Computed values

formula	space group	case	observed	method	remark	result
MnSeO₃	Pnma, #62	-	-	DFT (r2SCAN)	-	calculated Eg (direct) 3.00 eV
ecandrewsite (ZnTiO₃)	-	Liᵢ defect	-	r²SCAN, against HSE06's band edges	-	donor transition level below the conduction band minimum 0.70 eV; distance of the deepest charge transition level from the closer band edge 0.70 eV
Ti₂GaGe₃	Amm2, #38	(113) slab	-	DFT (r2SCAN)	on the second side of (113), next to Ge and Ti, at a higher saddle than the lowest, with the bond at 1.95 Å	r2SCAN transition-state energy for N₂ dissociation 1.143 eV
SbAsTe₃	R3m, #160	-	-	r²SCAN+D4	-	mass density 6.26 g/cm3; energy above the convex hull of competing phases 17 meV atom⁻¹
La₄InTe₃	I4/mmm, #139	-	-	r²SCAN+rVV10	-	mean atomic volume 34.2 A^3/atom
CaYCu₄Si₄	P4/mmm, #123	-	-	DFT (r2SCAN)	-	mass density 5.22 g/cm3; energy above the convex hull of competing phases -2 meV atom⁻¹; cohesive energy (E_coh) 4.58 eV per atom; DOS at EF 0.24 per eV per atom
SrSe₂O₅	P-1, #2	(100) slab	-	DFT (r2SCAN)	-	specific surface energy 0.36 J m-2
ZrVO4	P2/c	-	-	hybrid DFT (HSE06)	-	magnetic moment per atom 0.00 μB per atom
spinel Ni₂GeO₄	-	(100) slab	-	DFT (r2SCAN)	-	valence band maximum below the vacuum level 6.50 eV
MnP-type FeAs	Pnma	-	volume 13.82 Å³/atom (diffraction)	DFT (r2SCAN)	-	mean atomic volume 14.0 A^3/atom
PrAgGa₂	R-3m, #166	-	-	DFT (r2SCAN)	-	mass density 7.88 g/cm3; energy above the convex hull of competing phases 132 meV atom⁻¹; DOS at EF 0.50 per eV per atom
Fe₇Ge₃	R-3m, #166	-	-	DFT-PBEsol	-	modulus of rigidity 99 GPa; elastic modulus 258 GPa
Mn₃C₂	R-3c, #167	Pᵢ defect	-	DFT (r2SCAN)	-	total magnetic moment of the cell with one extra P atom relative to the pristine cell -1.46 μ_B
HoY₃	P6₃/mmc, #194	(30-31) slab	-	DFT (r2SCAN)	-	electron work function 3.16 eV
Sr₃₂V₇WN₃₂	P1, #1	-	-	DFT (r2SCAN)	-	mean atomic volume 18.8 A^3/atom
Cu2CdSiSe4	Pmn21	-	-	the study of doping limits (r²SCAN, against HSE06's band edges)	-	n-type doping limit below the CBM 0.69 eV; Fermi-level limit for hole doping, measured upward from the top of the valence band 0.10 eV